Calculated properties

Ta2ZnO6 (C2/m, No. 12)
functional: r2SCAN meta-GGA
volume: 12.2 Å³/atom
lab value: Ta2ZnO6 (Pbcn): volume 11.32 Å³/atom (diffraction)